Calculated properties

## rhombohedral ZrIrNiSn in R3m, uniaxial [11-20] strain of +1.2%
PBEsol results
length of lattice vector a: 4.509 angstrom
unit-cell parameter c: 11.03 angstrom
ρ_calc: 11.71 g/cm^3
mean NN distance: 2.701 angstrom
d_max from Zr to its first coordination shell: 3.220 angstrom
average strain perpendicular to the loading direction: -0.487 %

## FeB-type TiB, -1.2% biaxial strain parallel to (010)
r²SCAN results
length of lattice vector a: 6.031 angstrom
unit-cell edge length b: 3.057 angstrom
unit-cell parameter c: 4.501 angstrom
ρ_calc: 4.696 g/cm^3
mean NN distance: 2.073 angstrom
shortest center-to-vertex distance in the Ti coordination polyhedron: 2.331 angstrom
experimental value: TiB (Pnma): a = 6.14, b = 3.06, c = 4.57 Å (polycrystal, Debye-Scherrer X-ray powder diffraction, on the paper's own axes); unstrained TiB (orthorhombic, Pnma): density 4.56 g/cm³ (theoretical (X-ray) density)

## cubic Ta12IrRh3 in Fm-3
r²SCAN results
length of lattice vector a: 10.29 angstrom
ρ_calc: 16.30 g/cm^3
mean NN distance: 2.647 angstrom

## cubic ordered V3As0.75P0.25 in Fm-3
r²SCAN results
length of lattice vector a: 9.368 angstrom
ρ_calc: 7.004 g/cm^3
mean NN distance: 2.391 angstrom